DFT results

## Te-I
PBE+D3 results
volume: 33.1 A^3/atom
expt.: volume 33.99 Å³/atom (diffraction)

## Hg4SSeTe2 (space group P-42m)
PET-OMat-S (machine-learned potential) results
volume: 32.8 A^3/atom

## trigonal Al2B2N3P (space group No. 156)
PBE+D3(BJ) results
volume: 11.3 A^3/atom

## monoclinic GeSi6C (space group No. 6), +0.8% uniaxial strain along [010]
GFN1-xTB (tight binding) results
volume: 19.3 A^3/atom

## trigonal ordered Ge0.625Si0.375 (space group No. 156), +1% uniaxial strain along [11-20]
GFN1-xTB (tight binding) results
volume: 23.5 A^3/atom

## Al8P7As (space group R3m)
GFN1-xTB (tight binding) results
volume: 21.5 A^3/atom

## SiC (space group P-6m2)
r²SCAN+rVV10 results
volume: 14.0 A^3/atom
expt.: SiC (R3m): volume 10.36 Å³/atom (diffraction)

## SiGe (space group P3m1), at 1 GPa
Tersoff (force field) results
volume: 21.0 A^3/atom

## SrZrO3 (space group Imma)
rigid-ion Morse (force field) results
volume: 14.1 A^3/atom
expt.: SrZrO3 (Pnma): volume 13.79 Å³/atom (diffraction)

## cubic Sr2MnReO6 (space group No. 225)
SevenNet-l3i5 (machine-learned potential) results
volume: 13.4 A^3/atom

## rhombohedral Gd2MnAlO6 (space group No. 148), at 4 GPa
PET-OMat-S (machine-learned potential) results
volume: 10.9 A^3/atom

## diamond cubic Si
DFT-PBE results
volume: 20.5 A^3/atom
expt.: volume 20.02 Å³/atom (298 K, diffraction)